Young's modulus: theory against experiment

cubic ZrC. In the lab it is 407 GPa (cubic, polycrystal, 293 K), 388 GPa (polycrystal, 298 K), 380 GPa (face-centred cubic, 293 K) and 414 GPa (cubic). Calculations give 413.4 GPa with GGA-PBEsol, 435 GPa with HSE and 413 GPa with r²SCAN.

Se (P3121). In the lab it is 24 GPa and 23.4 GPa (trigonal, isotropic value calculated from elastic data). Calculations give 28.42 GPa with AM05, 48.06 GPa with GGA-PBEsol and 64.73 GPa with LDA.

Fe3Al2Si3 (P-1). In the lab it is 249 GPa (polycrystal, 98% dense, ultrasonic sound velocities). Calculations give 321 GPa with r²SCAN, 307 GPa with GGA-PBEsol and 326 GPa with r2SCAN+rVV10.

chalcopyrite CdGeAs2. Measurements give 76 GPa and 76.2 GPa. Calculations give 74.9 GPa with GGA-PBEsol, 82.6 GPa with HSE and 79.65 GPa with r²SCAN.

B6O (R-3m). Experiment gives 459 GPa (ceramic, 298 K, with <1% B2O3, extrapolated to zero porosity), 470 GPa (ceramic, 298 K, with <1% boron, extrapolated to zero porosity) and 484 GPa (polycrystal, 99% dense, pulse-echo ultrasound). Calculations give 504 GPa with r²SCAN, 511 GPa with PBE0 and 510 GPa with HSE.

trigonal LiNbO3. Experiment gives 170 GPa. Calculations give 140.5 GPa with GGA-PBE, 168.8 GPa with GGA-PBEsol and 165 GPa with HSE.

bismuthinite (Bi2S3) (Pnma). Measurements give 41.5 GPa. Calculations give 33.4 GPa with r²SCAN, 52.9 GPa with GGA-PBEsol and 43 GPa with rVV10.

Ba2YNbO6 (Fm-3m). Experiment gives 217 GPa (nanoindentation). Calculations give 174.9 GPa with MACE-MPA-0 (machine-learned potential), 196.8 GPa with GGA-PBE and 214 GPa with r²SCAN.

Cu (Fm-3m). Experiment gives 123 GPa (approximate). Calculations give 157.8 GPa with GGA-PBEsol, 173 GPa with LDA and 154.2 GPa with r²SCAN.

C40 TaSi2 (P6222). Experiment gives 357 GPa, 359 GPa (295 K, resonant ultrasound spectroscopy) and 337 GPa (293 K). Calculations give 371 GPa with r²SCAN, 340 GPa with GGA-PBE and 363.1 GPa with GGA-PBEsol.

YB4 (P4/mbm). In the lab it is 350 GPa. Calculations give 333 GPa with GGA-PBE, 355 GPa with r2SCAN+rVV10 and 352 GPa with r²SCAN.

cubic SrTiO3. Experiment gives 285 GPa. Calculations give 290.9 GPa with GGA-PBEsol, 307.6 GPa with HSE and 312 GPa with LDA.

AlB2-type CrB2. In the lab it is 540 GPa. Calculations give 498 GPa with PBE0, 436 GPa with LDA and 489.6 GPa with HSE.

α-GeTe (R3m). In the lab it is 50.9 GPa (resonant ultrasound spectroscopy at room temperature) and 58.5 GPa (rhombohedral, ceramic, 300 K, derived from ultrasonic sound velocities). Calculations give 57 GPa with r²SCAN, 57.94 GPa with GGA-PBE and 85.41 GPa with LDA.

EuTiO3 (Pm-3m). Experiment gives 280 GPa (from the resonant ultrasound elastic moduli of Li et al.). Calculations give 301 GPa with HSE, 303 GPa with PBE0 and 290 GPa with LDA.

Eu2O3 (C2/m). Measurements give 147.7 GPa (polycrystal, sonic resonance). Calculations give 140 GPa with r²SCAN.